DFT results

Formula  Space group  Case  Functional  Remark  E$_{vac}$ − E$_{VBM}$ [eV]  measured
SnGeSeTe  R3m  (11-20) surface, 8.3 Å film  HSE03  -  4.77  -
GeSb$_{2}$Te$_{4}$  R3m  two-dimensional (2D) nanosheet, layer count 2  r2SCAN+rVV10  doubtful  4.22  -
Bi$_{4}$TeS$_{5}$  -  two-dimensional (2D) nanosheet  HSE06  -  6.74  -
rhombohedral GeSe  R3m  (11-20) surface, 3.9 Å film  PBE  -  4.86  GeSe (orthorhombic layered, Pnma): ionisation energy 5.48 eV (XPS)
GaAlSb$_{2}$(11$\bar{2}$0) surface  P3m1  t$_{film}$ = 4.4 Å  PBE  -  5.20  -
beta-NaFeO2-type ZnGeN$_{2}$(100) surface  -  t$_{film}$ = 5.4 Å  revPBE+D3(BJ)  -  5.59  -
BN  P$\bar{6}$m2  two-dimensional (2D) nanosheet, layer count 2  PBE  doubtful  5.86  -
Ga$_{3}$AsSb$_{2}$(010) surface  Imm2  t$_{film}$ = 19.3 Å  PBE  -  4.56  -